DFT results

Within BLYP, matlockite-type SrClF in P4/nmm is found to have a computed smallest direct gap of 5.80 eV. La10OSe14 in I41/acd was studied in PBEsol, where its cell volume per atom equals 25.9 Å3/atom. In experiments on it, the volume is 26.52 Å³/atom (153 K, diffraction). Within BEEF-vdW, orthorhombic Cs2O4S is found to have an E_form of -1.90 eV atom⁻¹. As measured, Cs2O4S (Pnma) has a formation enthalpy of -339.38 kcal/mol (298 K). Tl4Nb2S11 in P-1 (on the r2SCAN+rVV10 structure) was studied in DD-RSH-CAM with spin-orbit coupling, where its computed smallest direct gap equals 2.13 eV. FeBr2 in P-3m1 (on the r2SCAN+U+rVV10 structure) was studied in r2SCAN+U+rVV10 with independent particles and HSE06's gap, at long wavelengths, where its optical index n equals 2.03 and its birefringence magnitude equals 0.0942. Within vdW-DF2, Td-Te2W is found to have a cell volume per atom of 30.0 Å3/atom. B2 HfRu in Pm-3m was studied in MS2, where its E_form equals -0.84 eV atom⁻¹. When it is measured, the formation enthalpy is -183.6 kJ/mol (calorimetry). rock-salt NbC in Fm-3m was studied in HSE06, where its single-crystal elastic constant C33 equals 740 GPa, its single-crystal elastic constant C44 equals 195 GPa and its single-crystal elastic constant C66 equals 195 GPa. When it is measured, the C44 is 150 GPa (rock salt, single crystal). β-GeS2 was studied in HSEsol, where its cell volume per atom equals 27.5 Å3/atom. In the lab, it shows a volume of 25.78 Å³/atom (diffraction). Within vdW-DF2, LaCuOS in P4/nmm is found to have an E_form of -2.23 eV atom⁻¹. Within optB88-vdW, PtTe in R-3m is found to have a longitudinal sound velocity of 2.91 km s⁻¹, a transverse sound velocity vt of 1.51 km s⁻¹ and a T_Debye of 170 K. Within rev-vdW-DF2, CaPtO3 in Cmcm is found to have an incompressibility of 159 GPa. M-type hexaferrite BaFe12O19 was studied in r2SCAN+D3 (remark: D3 may have made this false; without LO-TO splitting), where its highest optical phonon frequency at Γ equals 694 1/cm. When BaFe12O19 (M-type hexaferrite (magnetoplumbite), P63/mmc) is measured, the highest zone-centre phonon is 720 cm⁻¹ (film, Raman scattering). half-Heusler MnNiSb in F-43m was studied in B3LYP, where its cell volume per atom equals 18.1 Å3/atom. In the lab, MnNiSb (F-43m) shows a volume of 17.29 Å³/atom (diffraction). Within r2SCANh, NaOsO3 in Pnma is found to have a single-crystal elastic constant C33 of 280 GPa, a single-crystal elastic constant C44 of 77.1 GPa and a single-crystal elastic constant C66 of 83.1 GPa. Cs2Ge3MgSe8 in P212121 was studied in r2SCAN-L, where its a-axis lattice constant equals 7.723 Å, its unit cell dimension b equals 13.060 Å and its lattice constant c equals 17.955 Å. Experimentally, it has a = 7.663, b = 12.724, c = 17.772 Å (293 K, diffraction, on the paper's own axes).